{"formula": "InMoIr2", "sg": "P4/mmm", "xc": "optB88-vdW", "mean density of states in a window of roughly ±0.2 eV centred on EF [states/eV per atom]": 0.492, "Fermi velocity averaged over the Fermi surface [10⁵ m/s]": 6.228}
{"formula": "CdHfF6", "sg": "R-3, No. 148", "case": "at 6 gigapascals", "xc": "HSE06", "calculated lowest direct bandgap [eV]": 8.254}
{"formula": "Heusler MnCo2Si", "sg": "Fm-3m", "case": "-1% biaxial strain in the (111) plane", "xc": "r2SCAN", "net magnetic moment μ [μB per atom]": 1.25, "experiment": "unstrained MnCo2Si (L2_1 full Heusler, Fm-3m): saturation moment per atom = 1.268 μB (4 K, neutron diffraction)"}
{"formula": "CaVSe3", "sg": "Pnma, No. 62", "xc": "PBEsol", "mean density of states in a window of roughly ±0.4 eV centred on EF [states/eV per atom]": 0.525, "DOS spin polarization near EF [%]": 82.28, "largest local magnetic moment (spin contribution) [μ_B]": 1.226}